- Ba2IrCu (R3m), at 2 gigapascals: HSE06 wavenumber of the lowest-lying optical phonon at the Brillouin zone centre (negative if imaginary) 59.85 cm^-1
- HfPb2 (P4/nmm), with the lattice vectors of HfSb2: LDA (VWN) electronic DOS in a window of about ±0.2 eV centered on the Fermi energy 0.650 states/eV per atom
- ordered BeZnS1.25Se0.75 (R3m): PET-OMAD-S (machine-learned potential) ΔE_f -0.83 eV atom⁻¹
- Nb2AlC (R-3m), +3% biaxial strain in the (0001) plane: PET-MAD-S 1.6 (machine-learned potential) (remark: without LO-TO splitting) maximum zone-center phonon frequency (no LO-TO splitting) 606 cm^-1
- aluminum monoxycarbide (P-4m2): PBEsol calculated electronic band gap 0.88 eV
- Au3VSe4 (P-43m): LDA (remark: without LO-TO splitting) maximum zone-center phonon frequency (no LO-TO splitting) 283 cm^-1
- Y5In (P4/mmm): optB88-vdW electronic DOS in a window of about ±0.2 eV centered on the Fermi energy 1.292 states/eV per atom
- CrNb2CN2 (Immm), (010) biaxial strain, ε = -1.5%: r²SCAN electronic DOS in a window of about ±0.4 eV centered on the Fermi energy 0.396 states/eV per atom, maximum phonon frequency at Γ (simulation cell) 762.4 cm^-1, maximum site-projected spin moment 2.414 μ_B, mean in-plane stress (negative in compression) -10.23 GPa
- ordered Cd0.4Hg0.4Zn0.2Se (Cm): LC-ωPBE volume 26.5 A^3/atom
- V3Mo3Pd2 (R32): PBEsol+DMFT max. long-lived d moment (PM state) 0.441 μ_B, maximum instantaneous local moment of a d shell 1.925 μ_B, quasiparticle mass renormalisation 1.371
- ScPdSn (F-43m): vdW-DF3-opt1 volume 21.1 A^3/atom
- CsKPt3Se4 (Fmm2): revTPSS directional harmonic mean hole mass ⟨1/m_h*⟩⁻¹ 1.045 m0
- Be3CdTe4 (P-43m): r²SCAN calculated electronic band gap 2.26 eV
- ordered NaIn0.5Ga0.5Se2 (I-42m): PBEsol (remark: doubtful) mean high-frequency relative permittivity 5.594, long-wavelength index of refraction (isotropic average) 2.365
- perovskite strontium ferrate(IV), ε_[001] = +3%, uniaxial: WC calculated electronic band gap 0.00 eV [experimental value: SrFeO3 (Pm-3m): band gap 0.0 eV (film, ellipsometry)]
- Nb3MoRu2 (Cmmm): HISS (remark: without LO-TO splitting) maximum zone-center phonon frequency (no LO-TO splitting) 272 cm^-1